[DFT (PBE)] Al₄As₂InP₃ (#160), +0.8% biaxial strain in the (0001) plane: mean electron mass = 0.35 electron masses
[GFN1-xTB (tight binding)] MoS₂Se₂W (#8), +3.6% uniaxial strain along [001], other dimensions held (remark: doubtful: it relaxed to a cell whose proportions differ from the given one's by over 8%): mean electron mass = 0.90 electron masses
[DFT (PBEsol)] Ge₃Se₂Sn₂Te₃ (#8), -3% biaxial strain in the (001) plane: calculated band gap = 0.00 eV
[HSE06@PBE] Pt₃S₅Se, nanosheet, +2.25% biaxial strain in its plane: calculated band gap = 2.27 eV
[DFT (PBE)] MoNiSi₂ (#31): energy of formation = -0.32 eV per atom
[DFT (PBE)] lead chloride, nanosheet, +1% uniaxial strain along a shortest lattice vector, other dimensions held: calculated smallest direct gap = 3.596 eV
[MACE-MPA-0 (machine-learned potential)] Au₅Eu (#191): energy of formation = -0.43 eV per atom
[DFT (PBE)] Cl₈HfTi (#3) (remark: doubtful): mean electron mass = 4.91 electron masses
[DFT (LDA)] gallium selenide, nanosheet: ionization potential = 5.88 eV
[DFT (PBEsol)] MgPb₂SSe₂ (#71), +3% biaxial strain in the (010) plane: energy relative to the unstrained cell = 19.46 meV/atom, mean in-plane stress, positive in tension = 3.853 GPa
[DFT (PBEsol)] B₂CoFe (#119), -0.5% uniaxial strain along [100]: volume = 7.7 Å³ per atom
[PET-MAD-S 1.6 (machine-learned potential)] Hg₃Se₈Zn₅ (#6), +2% biaxial strain in the (001) plane, other dimensions held: energy relative to the unstrained cell = 7.399 meV/atom, mean in-plane stress, positive in tension = 2.260 GPa
[DFT (PBE)] silicon carbide (#156), +1.5% biaxial strain in the (0001) plane: strain normal to the (0001) plane = -0.273 %
[DFT (LDA)] titanium orthosilicate (#65): lowest optical phonon at the zone centre (negative if imaginary) = 108.5 cm⁻¹
[DFT (PBE)] LiNaNb₂O₆ (#146), +1.5% shear strain between [0001] and [1-100]: calculated band gap = 3.19 eV
[DFT (PBEsol)] AlIn₂O₆Sc (#146): mean electron mass = 0.33 electron masses
[DFT (r2SCAN)] HfO₈Si₂Zr (#44): mean electron mass = 1.29 electron masses
[DFT (PBE)] Se₃TeW₂, nanosheet: calculated smallest direct gap = 1.405 eV
[DFT (PBE)] V5Pd9As7 (Amm2): largest spin moment on one atom = 1.670 μB
[DFT (r2SCAN)] AgAl₂NiRu (#107) (remark: doubtful: it includes the strain energy of another functional's geometry): energy of formation = -0.24 eV per atom
[DFT (PBE)] AlGaP₂ (#115), +1% biaxial strain in the (001) plane (remark: without LO-TO splitting): top optical phonon = 434 cm⁻¹
[SevenNet-0 (machine-learned potential)] Cd₃S₅SeZn₃ (#25): volume = 19.3 Å³ per atom
[HSE06@PBE] AlGa₂Sb₃ (#119): calculated band gap = 1.02 eV
[r2SCAN+D3(BJ)] AlB5Sb6 (Amm2) (remark: doubtful: it includes the strain energy of another functional's geometry): energy of formation = 0.85 eV per atom
[rev-vdW-DF2] SSeZr, nanosheet: calculated band gap = 0.67 eV
[DFT (PBE)] dreyerite (bismuth vanadate), +2.4% uniaxial strain along [110] (remark: without LO-TO splitting): top optical phonon = 835 cm⁻¹ [experiment: unstrained BiVO4 (I41/amd): highest zone-centre phonon = 858 cm⁻¹ (Raman)]
[MACE-MPA-0 (machine-learned potential)] Co₄Fe₂InSb (#166): lowest optical phonon at the zone centre (negative if imaginary) = 80.03 cm⁻¹
[DFT (r2SCAN)] CuCo7V4O16 (Pmm2): net moment = 0.07 μB per atom
[rigid-ion Morse (force field)] MgO₄Zn₃ (#25), -1.5% biaxial strain in the (001) plane: volume = 11.7 Å³ per atom
[DFT (r2SCAN)] Li5PS4Cl2 (Amm2), +0.5% biaxial strain in the (001) plane: hole mass (harmonic mean over directions) = 1.537 m_e, energy relative to the unstrained cell = 0.129 meV/atom, mean in-plane stress, positive in tension = 0.364 GPa
[DFT (PBE)] GeO₄Si (#65), at 2 GPa: lattice constant a = 6.105 Å, lattice constant b = 6.178 Å, lattice constant c = 2.797 Å, density = 5.185 g/cm³, mean distance to the nearest neighbour = 1.819 Å, shortest distance from Si to its first shell of neighbours = 1.807 Å
[CHGNet 0.3.0 (machine-learned potential)] CsCl-type cobalt aluminide, +0.5% biaxial strain in the (001) plane: lowest optical phonon at the zone centre (negative if imaginary) = 205.2 cm⁻¹